DFT results

According to PBEsol+D3, the zinc-blende ZnS (110) surface (film thickness 7.7 Å) has a surface energy of 0.82 J/m^2.
According to PBE, AgAl3 (#12) has an a-axis lattice constant of 9.534 Å, a unit cell dimension b of 2.961 Å, a unit cell dimension c of 4.840 Å, a density of 4.640 g/cc, a ⟨dNN⟩ of 2.819 Å and a β (conventional cell) of 98.44 degrees.
According to PET-MAD-S 1.6 (machine-learned potential), AgAl (P-6m2) has an average volume per atom of 16.5 Å³ per atom. Experiment gives AgAl (R-3m) a volume of 17.18 Å³/atom (diffraction).
According to PBE, a neutral boron-site vacancy in CsBe2BO3F2 (#155) (36-atom simulation cell) has a mean outward relaxation of the nearest neighbours around the defect of 0.130 Å and a maximum change in position of a host atom of 0.130 Å.
According to HSE06@PBE, M'-YTaO4 (#13) has a calculated width of the largest electronic gap close to EF of 5.946 eV and a calculated energy separation between the highest filled and lowest empty states of 5.946 eV. Experiment gives it a band gap of 5.1 eV (powder, absorption edge and luminescence excitation).
According to PBE, the θ-Al2O3 (100) surface (#12) (film thickness 17.4 Å) has a VBM depth below vacuum of 6.82 eV.
At the PBE level, a two-dimensional (2D) nanosheet of Hf2ReS3Se3 (remark: doubtful) shows an electronic density of states near the Fermi level (within about 0.4 eV) of 0.558 states/eV per atom.
According to LDA, a two-dimensional (2D) nanosheet of MoSeTe (#164) (1-layer-thick film) (remark: doubtful) has a VBM depth below vacuum of 5.02 eV.
At the PBE+D3(BJ) level, a sheet of HfSe2 (P63/mmc) (1 layer) shows a cleavage energy Ecl of 0.41 J/m^2.
According to PBE, a neutral Al vacancy in MgAl2S2Se2 (I41md) (28-atom cell, from the pure elements) (remark: doubtful: it includes the strain energy of another functional's geometry) has an E_form of 5.22 eV.
At the PBE level, BaSr3 (#225) shows an average volume per atom of 56.3 Å³ per atom.
At the PBEsol+D3 level, the rutile-type CaBr2 (001) surface (film thickness 11.0 Å) (remark: doubtful: it includes the strain energy of another functional's geometry) shows a surface energy of 0.44 J/m^2.
According to PBEsol, MgZnCd4O6 (#5) has a calculated energy band gap of 0.15 eV.
At the PBEsol level, Hg substituting for Al (7-fold site) in EuGaAl2As (P3m1) (1 in 12) (remark: doubtful) shows an electronic density of states near the Fermi level (within about 0.4 eV) of 0.780 states/eV per atom and a spin polarisation in the vicinity of the Fermi level of 64.95 %.
According to HSE06, the HfTiO4 (010) surface (#11) (film thickness 7.3 Å) has a VBM depth below vacuum of 8.45 eV.
At the PET-MAD-S 1.6 (machine-learned potential) level, Nb2SC (Imm2) shows a compression modulus of 195 GPa.